DFT results

1. CsBi2ClF6 (space group Amm2): r2SCAN+rVV10 volume 18.2 Å³/atom
2. Cl6 Na3 Y1 (space group R$\bar{3}$, no. 148): r2SCAN+rVV10 volume 25.9 Å³/atom [experiment: Cl6 Na3 Y1 (P21/c): volume 25.23 Å³/atom (293 K, diffraction)]
3. Al1 Ni2 Ti1 (space group Fm$\bar{3}$m, no. 225): GGA-PBE volume 12.8 Å³/atom
4. Al1 Li2 Tb1 (space group Fm$\bar{3}$m, no. 225): GGA-PBEsol volume 18.5 Å³/atom